DFT results

## Mg₃CuO₄ (Pm3̄m)
r²SCANh results
crystallographic density Dx: 4.52 g/cm3
energy above the convex hull of competing phases: 53 meV per atom

## VRh (Cmmm), (021) surface
r2SCAN results
vacuum work function: 4.7 eV

## SnIr₂Sr₂ (C2/c), element: Sn
r²SCAN+rVV10, calibrated results
isomer shift δ(¹¹⁹Sn): 1.70 mm/s

## Ti₄GaN₃ (101̄0) surface (P6₃/mmc)
r2SCAN results
specific surface energy: 2.0 J m-2

## Ag₆GeO₈S (I4₁/amd)
r2SCAN results
crystallographic density Dx: 6.55 g/cm3
energy above the convex hull of competing phases: -15 meV per atom
cohesive energy: 3.78 eV atom⁻¹
density of states at the Fermi energy: 0.02 per eV per atom

## TaY₃N₄ (Cmmm)
G₀W₀@r²SCAN results
G0W0 quasiparticle lifetime of electrons 2 eV above the Fermi level: 4.6 fs
λ_IMFP of electrons at an energy of 2 eV (G0W0): 2.3 nm
λ_IMFP of electrons at an energy of 5 eV (G0W0): 1.0 nm
τh at 2 eV (G₀W₀): 6.4 fs
G0W0 hole inelastic mean free path at 2 eV: 3.9 nm

## CuPN₂ (I4̄2d)
PBEsol, with HSE06's band energies results
hole mobility weighted by the density-of-states effective mass to the power 3/2: 200 cm²/(V s)
μp in the basal plane of a uniaxial (tetragonal, trigonal or hexagonal) crystal: 12 cm²/(V s)

## UGdTe₄ (Imm2)
r2SCAN results
shear elastic modulus: 29 GPa
Young's modulus of elasticity: 72 GPa

## ZnY₂BaO₅ (I4/mcm)
r2SCAN results
atomic volume: 14 Å³/atom
observed: ZnY2BaO5 (Pnma): volume 13.81 Å³/atom (diffraction)

## AuTi₃ (Cmcm)
r2SCAN results
atomic volume: 17 Å³/atom
observed: AuTi3 (Pm-3m): volume 17.83 Å³/atom (diffraction)

## Al₃Ba₃N₅ (P1̄)
r2SCAN results
largest principal value of the r2SCAN BTE lattice thermal conductivity tensor at 300 K: 4.86 W/m·K

## Ga₆YLu (P6₃/mmc)
r2SCAN results
formation energy: -0.5 eV atom⁻¹

## GeSiO₄ (I4̄)
G₀W₀@r²SCAN results
computed difference between the direct and fundamental G0W0 band gaps without excitonic effects: 0.07 eV

## VTa₄MgO₁₂ (P1), temperature: 300
Boltzmann equation in the hybrid HSE06 results
mean relative phonon linewidth at 300 K (BTE, HSE06): 1.90 %
wave-like tunneling fraction of κL at 300 K from the Boltzmann transport equation with HSE06: 5.03 %

## Re₂Cs₂S₅ (R3̄c)
HSE06 results
computed energy gap: 1.8 eV

## Co₈Mn₃Si₅ (110) surface (Pm3̄m)
r2SCAN results
specific surface energy: 2.2 J m-2

## U₂CaO₆ (Immm)
r2SCAN results
magnetization M: 0.0 μ_B/atom

## YHfCoAs2 (P63mc), (10-14) surface, no spin
r2SCAN results
remark: may be polar
specific surface energy: 1.5 J m-2

## Sn2Se3 (P-3m1)
r²SCAN+rVV10 results
magnetization M: 0.0 μ_B/atom

## Y₃PbN₂ (101̄0) surface (P6₃/mmc)
r2SCAN results
specific surface energy: 1.1 J m-2

## In₅AgSe₈ (001) surface (P4̄2m)
r²SCAN+rVV10 results
remark: may be polar
specific surface energy: 0.4 J m-2

## Sn₃Zr₅O (P6₃/mcm), no spin
r2SCAN results
formation energy: -1.1 eV atom⁻¹

## Au₂TeS₂ (112) surface (C2/m)
r²SCAN+rVV10 results
remark: perhaps lowered by a distortion
specific surface energy: 0.3 J m-2

## Al₂Mn₃Ge (Cmmm)
r2SCAN results
max. atomic moment: 3.24 μB
saturation magnetisation μ_0M_s: 0.00 T
absolute value of the spin polarization at EF: 0.00 %
ferromagnetic stabilization energy relative to the lowest competing magnetic order: -74 meV per magnetic atom

## Sn₃Cd₂O₈ (P4₃32)
r²SCAN with the gap of HSE06, with independent particles results
largest principal value of the long-wavelength refractive index n∞: 1.90
single-oscillator energy E0: 8.2 eV

## Y3ZnS2 (Cmcm)
r2SCAN results
atomic volume: 22 Å³/atom

## Ga₃Fe₅Ge₂ (Cmcm)
r2SCAN results
r²SCAN fraction of the positive part of CTE(300 K) compensated by modes with γi < 0: 0.00 %
r2SCAN full-QHA average linear CTE at 300 K: 15.6 10⁻⁶/K
Young's modulus × (r2SCAN average linear CTE at 300 K)²: 35.8 J/(m³ K²)

## In₃AsSe₃ (Cm)
r²SCAN+rVV10 results
shear elastic modulus: 17 GPa
Young's modulus of elasticity: 43 GPa

## Bi₂SnLa₄ (101) surface (I4̄2d)
r²SCAN+rVV10 results
specific surface energy: 1.0 J m-2

## Mg₅CaO₆ (C2/m)
HSE06 results
computed energy gap: 6.2 eV

## SnCdGd (112̄2) surface (P6₃/mmc)
r2SCAN results
specific surface energy: 1.0 J m-2

## UMn (Fd-3m), (221) surface
PBEsol results
vacuum work function: 3.7 eV